Simulation summary

1. V2Sn2S7Se in P3m1, on the lattice of Nb2Sn2S7Se: LDA largest spin moment on one atom 1.089 μB
2. C₈H₄Cl₂O₂ in C2/c, monoclinic: r2SCAN+D3(BJ)-ATM (remark: doubtful: it includes the strain energy of another functional's geometry) formation energy -0.18 eV/atom
3. Cr2CoGe in F-43m: SevenNet-0 (machine-learned potential) elastic constant C11 200.2 GPa, elastic constant C12 167.3 GPa, elastic constant C44 -416.7 GPa
4. PuPt2Si2 in P4/nmm: r2SCAN (remark: not the ground state) magnetic moment 1.06 μB/atom
5. Na₆CrNi₅O₁₂ in P1̄, triclinic: r2SCAN magnetic moment 0.33 μB/atom
6. Nb₂WSi₃C₆ in P3m1, trigonal, strained +6.75% in shear between [112̄0] and [0001]: LDA calculated band gap 0.00 eV
7. C₄H₁₀N₄S₂ in P1̄, triclinic, under 4 GPa: HSE06+D3 volume 8.4 Å³/atom
8. FeZn₆ in Fm3̄m, cubic, FM spin arrangement: PBEsol calculated band gap 0.00 eV
9. Nb₂Ru in I4/mmm, tetragonal: PBEsol+DMFT largest lasting moment of a d shell in the paramagnet 0.142 μB, largest instantaneous moment of a d shell 1.728 μB, mass enhancement of the quasiparticles 1.151
10. In₄AlN₃As₂ in Cm, monoclinic: r2SCAN formation energy -0.23 eV/atom
11. Co₂Pt₂Ni₃Al₇ in P4/mmm, tetragonal: PBEsol density of states within about 0.4 eV of the Fermi level 0.455 states/eV per atom
12. CaIr₂Sn₇ in I4/mmm, tetragonal: BLYP volume 25.9 Å³/atom
13. Ni₄Ag₅ in I4/mmm, tetragonal: MACE-MPA-0 (machine-learned potential) lowest optical phonon at the zone centre (negative if imaginary) 61.13 cm⁻¹
14. V₄Mn₅ in I4/mmm, tetragonal: PET-OMat-S (machine-learned potential) bulk modulus 199 GPa
15. Sc₄Ru₂NiGa in R3̄m, rhombohedral: LDA density of states within about 0.2 eV of the Fermi level 0.534 states/eV per atom
16. wurtz-stannite AgCd₂GaS₄, -2.4% strain applied along the [001] axis: HSE06 calculated band gap 2.32 eV [experiment: unstrained AgCd2GaS4 (Pmn21): band gap 2.28 eV (single crystal, 297 K, optical absorption edge)]
17. BaAgPO4 in I-4: OFR2 volume 18.4 Å³/atom
18. ScHI2 in R3m: rVV10 density 5.134 g/cm³, mean distance to the nearest neighbour 2.617 Å, lattice constant a 3.841 Å, lattice constant c 22.77 Å, mean distance from the Sc site to its 3 nearest neighbours 2.217 Å
19. Ag6Si2O7 in C2/m: r2SCAN formation energy -1.28 eV/atom
20. CsSrP in P4/nmm, tetragonal: r2SCAN+D4 electron effective mass 0.37 m_e
21. HfSnMnN in Cmcm: PBEsol density of states within about 0.2 eV of the Fermi level 0.806 states/eV per atom
22. aluminum monotelluride in Fm3̄m, cubic: r2SCAN bulk modulus 58 GPa
23. chalcopyrite copper aluminum diselenide: r2SCAN shear modulus (Hill average) 31.49 GPa, Young's modulus (Hill average) 82.41 GPa, elastic constant C11 97.11 GPa, elastic constant C12 56.67 GPa, elastic constant C13 59.46 GPa
24. Ca₂GeTe₄ in P2₁/m, monoclinic: r2SCAN+SOC (remark: doubtful: it includes the strain energy of another functional's geometry) formation energy -0.98 eV/atom